{"compound": "PdPtTe4O10", "space_group": "No. 2", "method": "rVV10", "mean atomic volume [A^3/atom]": 15.3}
{"compound": "inverse perovskite Ba3PbO", "method": "SevenNet-l3i5 (machine-learned potential)", "mean atomic volume [A^3/atom]": 34.3, "measured": "volume 32.54 Å³/atom (diffraction)"}
{"compound": "Hf5TiC6 (hafnium titanium carbide)", "space_group": "No. 12", "method": "PET-MAD-S 1.6 (machine-learned potential)", "mean atomic volume [A^3/atom]": 12.1}
{"compound": "Na2LiAlF6", "space_group": "Fm-3m", "method": "SevenNet-0 (machine-learned potential)", "mean atomic volume [A^3/atom]": 11.3, "measured": "Na2LiAlF6 (P21/c): volume 10.63 Å³/atom (293 K, diffraction)"}
{"compound": "CaYScTe2Se2", "space_group": "No. 10", "method": "RPBE", "mean atomic volume [A^3/atom]": 31.2}
{"compound": "LaMnAs (lanthanum manganese arsenide)", "space_group": "No. 129", "method": "SevenNet-0 (machine-learned potential)", "mean atomic volume [A^3/atom]": 20.9}
{"compound": "YSc2N3", "space_group": "Immm", "method": "MACE-MPA-0+D3(BJ) (machine-learned potential)", "mean atomic volume [A^3/atom]": 12.4}
{"compound": "hexagonal ZnSe", "method": "DFT-PBEsol", "mean atomic volume [A^3/atom]": 22.3, "measured": "volume 22.39 Å³/atom (diffraction)"}
{"compound": "Li3Al2GaO6 (lithium aluminum gallium oxide)", "space_group": "No. 12", "method": "r2SCAN+D3(BJ)-ATM", "mean atomic volume [A^3/atom]": 8.2}
{"compound": "cubic CsPbF3", "method": "DFT (r2SCAN)", "mean atomic volume [A^3/atom]": 22.6, "measured": "volume 22.12 Å³/atom (diffraction)"}
{"compound": "Mg2Cd2Zn2SO5", "space_group": "No. 8", "method": "PBE+D3(BJ)", "mean atomic volume [A^3/atom]": 14.9}
{"compound": "NbMo2S6 (niobium molybdenum sulfide)", "space_group": "No. 8", "method": "GFN1-xTB (tight binding)", "mean atomic volume [A^3/atom]": 16.9}
{"compound": "In6C3Te2S", "space_group": "No. 8", "method": "revPBE+D3(BJ)", "mean atomic volume [A^3/atom]": 23.4}
{"compound": "Co-Pd compound Co2Pd", "space_group": "No. 164", "method": "DFT-PBE", "mean atomic volume [A^3/atom]": 12.6}
{"compound": "Sc4MgZnO8 (scandium magnesium zinc oxide)", "space_group": "No. 216", "method": "DFT (LDA)", "mean atomic volume [A^3/atom]": 11.4}
{"compound": "Cu", "space_group": "Fm-3m", "method": "DFT-PBE", "mean atomic volume [A^3/atom]": 12.0, "measured": "volume 11.81 Å³/atom (diffraction)"}
{"compound": "SrAlInS4 (strontium aluminum indium sulfide)", "space_group": "No. 40", "method": "DFT-PBE", "mean atomic volume [A^3/atom]": 25.4}
{"compound": "Cd12Se9TeS2", "space_group": "No. 8", "method": "DFT-PBEsol", "mean atomic volume [A^3/atom]": 28.5}
{"compound": "1T-TaS2", "space_group": "No. 164", "method": "PBE+D3(BJ)", "mean atomic volume [A^3/atom]": 18.5, "measured": "TaS2 (Fmm2): volume 35.06 Å³/atom (diffraction)"}
{"compound": "Pd-Au-Sn compound PdAuSn2", "space_group": "No. 164", "method": "DFT-PBE", "mean atomic volume [A^3/atom]": 22.0}
{"compound": "HfSn2SiO8", "space_group": "No. 2", "method": "DFT-PBE", "mean atomic volume [A^3/atom]": 10.5}
{"compound": "Li-Bi compound LiBi", "space_group": "No. 123", "method": "PET-MAD-S 1.6 (machine-learned potential)", "mean atomic volume [A^3/atom]": 23.8}
{"compound": "HfTaTe4 (hafnium tantalum telluride)", "space_group": "No. 10", "method": "r2SCAN+rVV10", "mean atomic volume [A^3/atom]": 28.9}
{"compound": "alpha-NaS", "method": "DFT-PBEsol", "mean atomic volume [A^3/atom]": 21.9, "measured": "NaS (R-3m): volume 26.23 Å³/atom (diffraction)"}